Calculated properties

PBEsol gives a Br(O) center (site 3 of 5) in monoclinic VZn2AsO7 in Cm (1-in-21 replacement) (remark: doubtful) a max. atomic spin moment m_s of 0.892 μB.
PBEsol gives orthorhombic CsBC7 in Amm2 a unit-cell parameter a of 5.937 angstrom, a unit-cell parameter b of 5.054 angstrom and a c lattice constant of 8.757 angstrom.
PBEsol predicts that trigonal Ir2Ru(0001) surface in P-3m1 (thickness t = 6.7 Å) has a work function Φ of 5.3 eV.
PBEsol gives monoclinic Ga3P2As in Cm an atomic volume of 21 Å^3/atom.
r2SCAN+rVV10+SOC gives P substituting for S (site 1 of 2) in 3R-WS2 in R3m (1 in 24) (remark: doubtful: it includes the strain energy of another functional's geometry) a ΔE_sub of 1.9 eV.
PBE0@PBE predicts that orthorhombic ordered Ge0.5Si0.5O2 in Cmmm has a calculated bandgap energy of 5.8 eV.
r2SCAN gives rhombohedral ordered Hf0.5Zr0.5N in R-3m a DOS near E_F (about ±0.2 eV) of 0.303 states/eV per atom and a ⟨v_F⟩ of 8.515 10⁵ m/s.
PBEsol gives tetragonal Al4FeMnMo6 in I4mm a magnetic moment of 0.1 μB per atom.
PBE+D3(BJ) gives monoclinic Bi4S4Br3Cl in Pm a Br–neighbour distance averaged over the 2 closest atoms of 3.044 angstrom and a Cl–neighbour distance averaged over the 2 closest atoms of 2.917 angstrom.
MACE-MPA-0 (machine-learned potential) gives HfGeZrTiO8 in P2 an enthalpy of formation of -3.0 eV per atom.
B3LYP+D3(BJ)-ATM gives a neutral O(i) center in monoclinic AuCa2N in P21/m (32-atom simulation cell) (remark: doubtful: the step to a band edge, which was taken from another method's bands, may not hold here) a calculated HOMO-LUMO gap of 0.000 eV.
PBE predicts that cubic ordered AlSb0.75As0.25 in P-43m has a m_e* of 0.17 m0.
PBE gives monoclinic PdPt4 in C2/m a calculated bandgap energy of 0.0 eV.
When Au (Fm-3m) is measured, the mean surface energy is 1.41 J/m² (near melting point). r2SCAN+D3(BJ) gives Au(1 1 1) surface (thickness t = 11.8 Å) (remark: doubtful: it includes the strain energy of another functional's geometry) a surface energy γ of 1.2 J m-2.
As measured, Co2Si (Pnma) has a volume of 10.89 Å³/atom (diffraction). PET-OMat-S (machine-learned potential) gives Co2Si in Pnma an atomic volume of 11 Å^3/atom.
rVV10 gives the (010) surface of CaHfSi2 in Amm2 (4.0 Å film) (remark: doubtful: it includes the strain energy of another functional's geometry) a surface energy γ of 1.5 J m-2.
PBEsol gives the (11-20) surface of HfNbCN in P3m1 (4.6 Å film) a mean nearest-neighbour distance of 2.058 angstrom, a film thickness t from the outermost nuclear positions of 3.031 angstrom and a closest atom–atom distance of 1.998 angstrom.
Experimentally, CdS (P63mc) has an electron affinity of 4.5 eV (approximate value). PBEsol gives wurtzite CdS(11-20) surface in P63mc (thickness t = 8.3 Å) an electron affinity of 4.3 eV.
PET-MAD-S 1.6 (machine-learned potential) predicts that orthorhombic ordered NbAs0.5P0.5(0 1 0) surface in Imm2 (thickness t = 5.2 Å) has a surface energy γ of 2.6 J m-2.
PBE gives a Sb(Nb) center in trigonal MoNbCN in P3m1 (1-in-9 replacement) a ΔE_sub of 5.4 eV.
LDA gives a neutral V(Zr) center in trigonal ZrCaO3 in P3m1 (+2% biaxial epitaxial strain on (0001) (ordered-phase indexing), 30-atom simulation cell) a total magnetization of the cell of 2 μB and a max. atomic spin moment m_s of 0.467 μB.
As measured, Ga2O3 (C2/m) has a smallest direct gap of 4.9 eV (β, ARPES). HSE06@PBE gives beta-Ga2O3 in C2/m a calculated minimum direct energy gap of 4.024 eV.
rev-vdW-DF2 predicts that an ultrathin sheet of rhombohedral graphite (C) in R-3m (N = 3 layers) has a mean nearest-neighbour distance of 1.423 angstrom.
PBE gives a Se(N) center (next to 1 Al and 5 Sc) in tetragonal Sc2AlN3 in I4/mmm (6.67% Se substitution) a unit-cell parameter a of 3.263 angstrom, a c lattice constant of 13.05 angstrom, an average of the 6 shortest interatomic distances from the doping site of 2.504 angstrom and a relative change in mean atomic volume of 8.467 %.